DFT results

With GGA-PBEsol, we obtain for Na2GeO3 (space group Cmc21, No. 36) a volume of 14 Å³ per atom. In the lab, it shows a volume of 13.83 Å³/atom (diffraction).

Calculations on CrB-type ZrCo with r²SCAN yield a volume of 16 Å³ per atom. In experiments on ZrCo (Pm-3m), the volume is 16.09 Å³/atom (diffraction).

Calculations on GePBr (space group Pnnm, No. 58) with r²SCAN yield a volume of 27 Å³ per atom.

Calculations on NiB (space group Pnma) with revTPSS yield a volume of 8 Å³ per atom. In experiments on NiB (Cmcm), the volume is 8.02 Å³/atom (diffraction).

Calculations on KBiO3 (space group R-3c, No. 167) with r²SCAN yield a volume of 15 Å³ per atom.

Calculations on Li2AlHO2 (space group P-3m1, No. 164) with r²SCAN yield a volume of 8 Å³ per atom.

Calculations on Y4Te3S3 (space group R3m) with HSE06+D3 yield a volume of 27 Å³ per atom.

Calculations on NaHf4Cu2Si4P2Se2Cl (space group I4/mmm) with r²SCAN+rVV10 yield a volume of 17 Å³ per atom.

Calculations on Na2HfTe3 (space group C2/c, No. 15) with r²SCAN+rVV10 yield a volume of 29 Å³ per atom.

Calculations on KCoO2 (space group R-3m) with r²SCAN+U+rVV10 yield a volume of 11 Å³ per atom. Measurements on KCoO2 (P4/nmm) find a volume of 14.36 Å³/atom (diffraction).

With r²SCAN, we obtain for ScZr2Ge3 (space group Cmcm, No. 63) a volume of 19 Å³ per atom.

With r²SCAN, we obtain for Ti16Ru15Ag (space group Fm-3m) a volume of 15 Å³ per atom.